DFT results

PBEsol0 run on Na7PbLi8S8 (space group Cm, no. 8), far pair finished: calculated maximum bandgap in the neighbourhood of the Fermi energy = 2.130 eV, calculated HOMO-LUMO energy gap ΔEHL = 1.734 eV
HSE06 hybrid DFT run on In2S2Se (space group I4_1md, no. 109), phosphorus-for-sulfur substitution, 1 in 16 finished: calculated maximum bandgap in the neighbourhood of the Fermi energy = 1.613 eV, calculated HOMO-LUMO energy gap ΔEHL = 1.613 eV, cell spin magnetic moment = 1 Bohr magnetons, largest local magnetic moment (spin contribution) = 0.476 Bohr magnetons
evGW0@r²SCAN run on Bi2InSe4I (space group C2/m, no. 12) finished: calculated maximum bandgap in the neighbourhood of the Fermi energy = 1.862 eV, calculated HOMO-LUMO energy gap ΔEHL = 1.862 eV
HSE06 hybrid DFT run on Al3N2P (space group Cm, no. 8), germanium-for-aluminum substitution (site 5 of 6), 1 in 36 (remark: doubtful: the cell isn't fully relaxed) finished: calculated maximum bandgap in the neighbourhood of the Fermi energy = 0.693 eV, calculated HOMO-LUMO energy gap ΔEHL = 0.000 eV
HSE06 hybrid DFT run on Rb2ThCl2I4 (space group C2/m), neutral I vacancy, 36-atom cell finished: calculated maximum bandgap in the neighbourhood of the Fermi energy = 3.176 eV, calculated HOMO-LUMO energy gap ΔEHL = 0.974 eV, cell spin magnetic moment = 1 Bohr magnetons, largest local magnetic moment (spin contribution) = 0.326 Bohr magnetons
HSE06 hybrid DFT run on ordered Li2S0.5Se0.5 (space group P4/mmm, no. 123), phosphorus-for-sulfur substitution, 1 in 4 finished: calculated maximum bandgap in the neighbourhood of the Fermi energy = 1.649 eV, calculated HOMO-LUMO energy gap ΔEHL = 0.549 eV, cell spin magnetic moment = 1 Bohr magnetons, largest local magnetic moment (spin contribution) = 0.325 Bohr magnetons
HSE06 hybrid DFT run on K2NaAlP2 (space group Ibam), Hg substituting for Na, 10% Hg finished: calculated maximum bandgap in the neighbourhood of the Fermi energy = 1.072 eV, cell spin magnetic moment = 1 Bohr magnetons, largest local magnetic moment (spin contribution) = 0.179 Bohr magnetons
HSE06 hybrid DFT run on InGa3Al2N6 (space group C2, no. 5), carbon-for-nitrogen substitution (site 1 of 3), 1 in 18 (remark: doubtful) finished: calculated maximum bandgap in the neighbourhood of the Fermi energy = 1.402 eV
r2SCAN meta-GGA run on K2Li2SeTe (space group P4mm) finished: calculated maximum bandgap in the neighbourhood of the Fermi energy = 2.998 eV, calculated HOMO-LUMO energy gap ΔEHL = 2.998 eV
r2SCAN meta-GGA run on shcherbinaite (V2O5) finished: calculated maximum bandgap in the neighbourhood of the Fermi energy = 2.182 eV, calculated HOMO-LUMO energy gap ΔEHL = 2.182 eV; vs expt.: optical gap 2.47 eV (orthorhombic alpha-V2O5, powder, UV-Vis absorption)
DFT (PBEsol) run on Y6RuI10 (space group P-1, no. 2), neutral interstitial iodine, 34-atom cell (remark: doubtful: the moment doesn't fit the electron count, so bands are partly filled on this k-mesh) finished: calculated maximum bandgap in the neighbourhood of the Fermi energy = 1.097 eV, calculated HOMO-LUMO energy gap ΔEHL = 0.000 eV
HSEsol run on Sc2Se3 (space group Fddd, no. 70) finished: calculated maximum bandgap in the neighbourhood of the Fermi energy = 1.392 eV, calculated HOMO-LUMO energy gap ΔEHL = 1.392 eV; vs expt.: band gap 2.13 eV
r2SCAN meta-GGA run on Na2NbVS4 (space group P-6m2, no. 187), neutral sulfur-site vacancy (6-fold site), 32-atom cell (remark: doubtful: a missing or small moment may come from starting with too little spin, or none) finished: calculated maximum bandgap in the neighbourhood of the Fermi energy = 0.258 eV, calculated HOMO-LUMO energy gap ΔEHL = 0.258 eV
vdW-DF run on Ga5AlN6 (space group C222, no. 21) finished: calculated maximum bandgap in the neighbourhood of the Fermi energy = 2.391 eV, calculated HOMO-LUMO energy gap ΔEHL = 2.391 eV
HSE06 hybrid DFT run on Mg2C (space group Fm-3m), Mn substituting for Mg, 1 in 32 finished: calculated maximum bandgap in the neighbourhood of the Fermi energy = 1.169 eV, calculated HOMO-LUMO energy gap ΔEHL = 1.169 eV, cell spin magnetic moment = 5 Bohr magnetons, largest local magnetic moment (spin contribution) = 4.272 Bohr magnetons
DFT-LDA run on ordered Mg0.75Hg0.25Te (space group P-43m, no. 215) finished: calculated maximum bandgap in the neighbourhood of the Fermi energy = 1.049 eV, calculated HOMO-LUMO energy gap ΔEHL = 1.049 eV
HSE06 hybrid DFT run on ordered Rb0.5K1.5NaBi (space group P3m1, no. 156) finished: calculated maximum bandgap in the neighbourhood of the Fermi energy = 0.440 eV, calculated HOMO-LUMO energy gap ΔEHL = 0.440 eV
HSE06 hybrid DFT run on zinc-blende AlAs finished: calculated maximum bandgap in the neighbourhood of the Fermi energy = 2.119 eV, calculated HOMO-LUMO energy gap ΔEHL = 2.119 eV; vs expt.: band gap 2.15 eV (300 K)
HSE06 hybrid DFT run on In2S2Te (space group I4_1md, no. 109), chlorine-for-sulfur substitution, 1 in 12 finished: calculated maximum bandgap in the neighbourhood of the Fermi energy = 1.584 eV, calculated HOMO-LUMO energy gap ΔEHL = 0.000 eV
DD-RSH-CAM run on Cs2ZrBr5I (space group I4mm, no. 107), potassium-for-cesium substitution, 1 in 8 finished: calculated maximum bandgap in the neighbourhood of the Fermi energy = 4.685 eV, calculated HOMO-LUMO energy gap ΔEHL = 4.685 eV
HSE06 hybrid DFT run on ordered Ga0.25Al0.75As0.5Sb0.5 (space group R3m, no. 160), neutral antimony-on-arsenic antisite (next to 4 Al), 32-atom cell finished: calculated maximum bandgap in the neighbourhood of the Fermi energy = 0.564 eV, calculated HOMO-LUMO energy gap ΔEHL = 0.564 eV
TPSSh run on InGa6P7 (space group R3, no. 146), neutral phosphorus-site vacancy (site 3 of 3), 28-atom cell finished: calculated maximum bandgap in the neighbourhood of the Fermi energy = 1.365 eV, calculated HOMO-LUMO energy gap ΔEHL = 0.000 eV
DD-PBE0 run on α-TcCl3, iodine-for-chlorine substitution (site 2 of 3), 1 in 18 finished: calculated maximum bandgap in the neighbourhood of the Fermi energy = 1.754 eV, calculated HOMO-LUMO energy gap ΔEHL = 1.754 eV
HSE06 hybrid DFT run on MgCuVO4 (space group Cmcm, no. 63), niobium-for-vanadium substitution, 1 in 6 finished: calculated maximum bandgap in the neighbourhood of the Fermi energy = 2.891 eV, calculated HOMO-LUMO energy gap ΔEHL = 2.891 eV